First-principles data

Q: What does DFT-PBEsol give for NaGaS$_2$ (I-42d, No. 122)?
A: The V/N is 23 A^3/atom.

Task: estimate the DFT (LDA) result for LiMg$_4$B$_3$N$_6$ (Im-3m, No. 229).
Answer: orientationally averaged effective hole mass (harmonic average) 1.143 m0

Q: What does DFT-PBE give for Ag$_3$Cu$_2$Cl$_5$ (C2/m, No. 12)?
A: The theoretical VBM–CBM gap is 0.7 eV.

Task: estimate the PBEsol+D3(BJ) result for a (0001)-oriented film of Ag (thickness ~7 Å, In replacing the outermost Ag atoms).
Answer: workfunction 3.9 eV

Q: What does DFT (LDA) give for zinc on the indium site ($\mathrm{Zn_{In}}$) in InGaSb$_2$ (P3m1, No. 156) (on 1 of 9 sublattice sites)?
A: The substitution energy is 0.2 eV.

Q: What does DFT-PBEsol give for rock-salt TbSe (Fm-3m)?
A: The magnetization M is 2.8 μB/atom.

Task: estimate the DFT-PBEsol result for neutral carbon at an interstitial site ($\mathrm{C_{i}}$) in Co (Fm-3m, No. 225) (cell size N$_{atoms}$ = 27).
Answer: N(E) within ~0.4 eV of E$_F$ 1.113 states/eV per atom, spin polarization around the Fermi energy -53.08 %, net spin magnetic moment per cell 40.14 Bohr magnetons and largest atomic spin magnetic moment 1.741 Bohr magnetons

Q: What does DFT-r2SCAN give for zinc-blende CdO (110) (7.1 Å thick layer)?
A: The IP is 5.9 eV.

Q: What does DFT-PBE give for Y$_2$Sc$_3$Al$_3$N$_8$ (Pmm2, No. 25)?
A: The electron effective mass m* is 0.34 m0.

Experiment gives the (111) surface of Fe (Im-3m) a work function of 4.81 eV ((111) face).
Task: estimate the DFT-PBE result for bcc Fe (111) (Im-3m, No. 229) (4.9 Å thick layer).
Answer: workfunction 3.9 eV

As measured, SrSnO3 (Pnma) has an ionisation energy of 7.923 eV (film, 11 nm, in situ UPS).
Q: What does DFT-PBE give for orthorhombic SrSnO$_3$ (100) (Pnma, No. 62) (5.8 Å thick layer)?
A: The IP is 5.1 eV.

Task: estimate the DFT (LDA) result for In3TeSeS (Cm).
Answer: theoretical maximum gap around the Fermi energy 0.233 eV and theoretical energy gap between occupied and unoccupied states 0.233 eV

Q: What does r²SCAN+rVV10 give for manganese on the copper site ($\mathrm{Mn_{Cu}}$) in chalcostibite CuSbS$_2$ (on 1 of 8 sublattice sites) (remark: doubtful: the moment doesn't fit the electron count, so bands are partly filled on this k-mesh)?
A: The net spin magnetic moment per cell is 4.986 Bohr magnetons and the largest atomic spin magnetic moment is 4.083 Bohr magnetons.

Q: What does LAK give for tellurium on the antimony site ($\mathrm{Te_{Sb}}$) in Al$_4$Sb$_3$As (P-43m, No. 215) (on 1 of 12 sublattice sites) (remark: doubtful: it includes the strain energy of another functional's geometry)?
A: The substitution energy is 0.9 eV.

Q: What does PET-OMat-S (machine-learned potential) give for TiTaNbC$_3$ (P3m1, No. 156)?
A: The C$_{44}$ is 196.5 GPa.

Task: estimate the DFT-r2SCAN result for InGaN$_2$ (R3m, No. 160).
Answer: lattice parameter a 3.360 Å and c-axis lattice parameter 16.58 Å

Q: What does MACE-MPA-0+D3(BJ) (machine-learned potential) give for ZnGaAlO4 (Imma)?
A: The formation enthalpy is -2.4 eV per atom.

Task: estimate the DFT-PBEsol result for NaLiSe (110) (F-43m, No. 216) (18.4 Å thick layer) (remark: doubtful: the cells may differ in a second way, such as a distortion that only some of them made, so their differences needn't come from the stated change).
Answer: IP 4.5 eV

Task: estimate the PET-OMat-S (machine-learned potential) result for NbVC (P3m1, No. 156) (remark: without LO-TO splitting).
Answer: top zone-centre optical mode 614 cm^-1

Task: estimate the DFT-PBE result for a neutral Cd vacancy (next to 1 Ag, 1 Au and 6 Li) in Li2AuAgCd4 (R3m) (32-atom cell, from the pure elements).
Answer: energy of formation 0.7 eV

Q: What does DFT-PBE give for zinc-blende BAs (110) (8.5 Å thick layer) (remark: doubtful: it includes the strain energy of another functional's geometry)?
A: The surface energy per unit area is 1.5 J/m².

Q: What does r²SCAN+D3(BJ) give for a 2D sheet of CdCl$_2$ (R-3m, No. 166) (1L)?
A: The average distance from each atom to its closest neighbor is 2.642 Å, the thickness d from the bottommost to the topmost atom is 2.888 Å and the lattice parameter a is 3.832 Å.

Task: estimate the PBE+D3(BJ) result for a sheet of InGaSe2 (P-3m1) (3 layers).
Answer: cleavage energy E$_{cl}$ 0.3 J/m²

Q: What does MACE-MPA-0 (machine-learned potential) give for RuAsP (Pmn21)?
A: The minimum optical phonon frequency ω$_{min}$ at the Γ point (imaginary modes negative) is 127.3 cm^-1.